DFT results

optB88-vdW run on PbSe, sheet, +1.2% biaxial strain in its plane finished: theoretical minimum direct band gap = 1.455 eV
HSE06@PBE run on trigonal ordered In0.375Al0.625Sb (P3m1, no. 156) finished: theoretical minimum direct band gap = 0.879 eV
HSE06@PBE run on Mg2STe (P4/mmm), at 2 GPa finished: theoretical minimum direct band gap = 2.091 eV
r²SCAN+rVV10 run on Ge2Sc2S2Te3 (Cm), at 3 GPa finished: theoretical minimum direct band gap = 0.598 eV
PW91 run on trigonal ordered In0.5Ga0.5N (P3m1, no. 156) finished: theoretical minimum direct band gap = 0.217 eV; vs measured: In0.5Ga0.5N (alloy, wurtzite, P63mc): band gap 1.75 eV (film, 295 K, optical absorption)
PBE0 run on trigonal ScBN2 (P3m1, no. 156) finished: theoretical minimum direct band gap = 3.929 eV
HSEsol run on rhombohedral ordered CdSe0.5Te0.5 (R3m, no. 160), ε_biax = +2.4% in the (0001) plane finished: theoretical minimum direct band gap = 0.900 eV
HSE run on GeSiO4 (Pmma) finished: theoretical minimum direct band gap = 5.826 eV
mBJ run on monoclinic In4AlPAs4 (Cm, no. 8), ε_biax = -2% in the (010) plane finished: theoretical minimum direct band gap = 1.167 eV
B3LYP+SOC run on rhombohedral AgBiO2 (R-3m, no. 166), ε_biax = +1.5% in the (0001) plane finished: theoretical minimum direct band gap = 3.274 eV
GGA-PBEsol run on trigonal In3AlGa2N6 (P31m, no. 157) finished: theoretical minimum direct band gap = 0.563 eV
rSCAN run on trigonal LaAlO3 (P3m1, no. 156) finished: theoretical minimum direct band gap = 3.099 eV; vs measured: LaAlO3 (R-3c): band gap 5.6 eV (single crystal, optical measurement)